[r2SCAN] LuC₈ (space group P6/mmm), lattice fixed to that of LaC₈: density of electronic states g(E) within roughly 0.2 eV on either side of the Fermi level = 0.249 states/eV per atom
[optPBE-vdW] V₆RuCo (space group Pm3̄): density of electronic states g(E) within roughly 0.2 eV on either side of the Fermi level = 0.908 states/eV per atom
[HSE06] Mo₂Si (space group I4/mcm), +3.6% [100]/[001] shear strain: density of electronic states g(E) within roughly 0.2 eV on either side of the Fermi level = 0.581 states/eV per atom, total energy per atom referenced to zero strain = 8.342 meV per atom, shear stress component = 5.459 GPa
[LAK] Sn₂Ge₃C (space group P3m1), ε_biax = +1.2% in the (101̄0) plane: density of electronic states g(E) within roughly 0.2 eV on either side of the Fermi level = 0.090 states/eV per atom
[HSE06] ordered Si₀.₅Ge₀.₁₂₅Sn₀.₃₇₅ (space group R3m): density of electronic states g(E) within roughly 0.2 eV on either side of the Fermi level = 0.118 states/eV per atom, GH = 36.48 GPa, Young's modulus E in the Hill approximation = 91.56 GPa, C11 = 105.7 GPa, C12 = 39.78 GPa, C13 = 32.35 GPa
[r2SCAN] BaCaAu₂Ag₂ (space group P3̄m1): density of electronic states g(E) within roughly 0.2 eV on either side of the Fermi level = 0.290 states/eV per atom
[r2SCAN+D3(BJ)] Au₂AgAl (space group P4/mmm), lattice fixed to that of Au₂AgZn: density of electronic states g(E) within roughly 0.2 eV on either side of the Fermi level = 0.233 states/eV per atom, mean carrier speed at the Fermi energy = 11.04 10⁵ m/s
[TM] Ti₈In (space group I4/mmm): density of electronic states g(E) within roughly 0.2 eV on either side of the Fermi level = 1.164 states/eV per atom
[PBEsol] CaNi₃Al₂ (space group P6/mmm), 4 GPa (remark: doubtful): density of electronic states g(E) within roughly 0.2 eV on either side of the Fermi level = 0.386 states/eV per atom
[PBEsol] Fe2Mn3Ni (space group C2/m) (remark: not the ground state; doubtful): density of electronic states g(E) within roughly 0.2 eV on either side of the Fermi level = 1.147 states/eV per atom, spin polarization P close to the Fermi level = 31.31 %, GH = 152.0 GPa, Young's modulus E in the Hill approximation = 374.9 GPa, largest atomic spin magnetic moment = 1.278 μ_B, Poisson's ratio (Voigt–Reuss–Hill average) = 0.233
[r2SCAN+rVV10] ZnPbAs₂ (space group R3m), lattice fixed to that of ZnSnAs₂: density of electronic states g(E) within roughly 0.2 eV on either side of the Fermi level = 0.096 states/eV per atom
[HSE06+D3(BJ)] Mo₂ReSSe₅ (space group Cm), ε_biax = -0.8% in the (001) plane: density of electronic states g(E) within roughly 0.2 eV on either side of the Fermi level = 0.298 states/eV per atom, total energy per atom referenced to zero strain = 1.464 meV per atom, mean in-plane stress σ∥ (positive = tensile) = -1.676 GPa
[PBEsol+SOC] δ-TaNi₃: density of electronic states g(E) within roughly 0.2 eV on either side of the Fermi level = 0.619 states/eV per atom
[PBEsol] BaZrCu (space group P4/nmm): density of electronic states g(E) within roughly 0.2 eV on either side of the Fermi level = 1.187 states/eV per atom, GH = 17.59 GPa, Young's modulus E in the Hill approximation = 45.97 GPa, C11 = 71.93 GPa, C12 = 21.97 GPa, C13 = 28.58 GPa
[rev-vdW-DF2] ordered Hf₀.₅Zr₁.₅Zn (space group P4mm): density of electronic states g(E) within roughly 0.2 eV on either side of the Fermi level = 1.044 states/eV per atom
[LAK] HfRu₄Pt (space group F4̄3m): density of electronic states g(E) within roughly 0.2 eV on either side of the Fermi level = 1.509 states/eV per atom
[revTPSS] MgPdCuGa (space group F4̄3m): density of electronic states g(E) within roughly 0.2 eV on either side of the Fermi level = 0.297 states/eV per atom, mean carrier speed at the Fermi energy = 10.97 10⁵ m/s
[OFR2] ScZr₃O (space group Pm3̄m): density of electronic states g(E) within roughly 0.2 eV on either side of the Fermi level = 1.033 states/eV per atom
[BLYP] CaCu₂GeSi (space group I4mm): density of electronic states g(E) within roughly 0.2 eV on either side of the Fermi level = 0.327 states/eV per atom
[LDA] CaRu₂GeAs (space group I4mm), ε_biax = +0.5% in the (100) plane: density of electronic states g(E) within roughly 0.2 eV on either side of the Fermi level = 0.548 states/eV per atom
[HSE06] ZnAgIn (space group P4/nmm), lattice fixed to that of AuAgIn: density of electronic states g(E) within roughly 0.2 eV on either side of the Fermi level = 0.226 states/eV per atom
[LAK] La₂GaSn₂Ge (space group P6̄m2): density of electronic states g(E) within roughly 0.2 eV on either side of the Fermi level = 0.507 states/eV per atom
[AM05] PdSn₂ (space group Pnnm): density of electronic states g(E) within roughly 0.2 eV on either side of the Fermi level = 0.425 states/eV per atom
[optB86b-vdW] C₂GeSi₂ (space group R3̄m): density of electronic states g(E) within roughly 0.2 eV on either side of the Fermi level = 0.193 states/eV per atom
[r2SCAN] hexagonal yttrium disilicide, [11̄00] axis strained by +3.6%, remaining dimensions unchanged: density of electronic states g(E) within roughly 0.2 eV on either side of the Fermi level = 0.544 states/eV per atom, mean carrier speed at the Fermi energy = 7.283 10⁵ m/s, longitudinal stress in uniaxial tension (+) or compression (−) = 3.375 GPa
[optB88-vdW] LaIrSiN (space group P4/nmm): density of electronic states g(E) within roughly 0.2 eV on either side of the Fermi level = 0.314 states/eV per atom
[rSCAN] LaPtN (space group P4₂/mmc): density of electronic states g(E) within roughly 0.2 eV on either side of the Fermi level = 0.425 states/eV per atom
[WC] D03 Fe₃Ge, uniaxial strain ε = +1.2% along [111]: density of electronic states g(E) within roughly 0.2 eV on either side of the Fermi level = 0.841 states/eV per atom, mean carrier speed at the Fermi energy = 3.349 10⁵ m/s, spin polarization P close to the Fermi level = -27.99 %, largest atomic spin magnetic moment = 2.532 μ_B; vs expt.: unstrained Fe3Ge (Pm-3m): ordered moment = 2.2 μB (for Fe, magnetization and Mossbauer spectroscopy)
[LDA (VWN)] SrNiRuGe2 (space group I-4m2): density of electronic states g(E) within roughly 0.2 eV on either side of the Fermi level = 0.381 states/eV per atom
[HISS] RhB (space group Immm): density of electronic states g(E) within roughly 0.2 eV on either side of the Fermi level = 0.295 states/eV per atom, mean carrier speed at the Fermi energy = 4.659 10⁵ m/s
[PBEsol] Zr4AlC2As (space group P-6m2), on the lattice of Zr4SnC2As: density of electronic states g(E) within roughly 0.2 eV on either side of the Fermi level = 0.504 states/eV per atom
[rSCAN] Pt₂AuZn₃ (space group P4/mmm): density of electronic states g(E) within roughly 0.2 eV on either side of the Fermi level = 0.258 states/eV per atom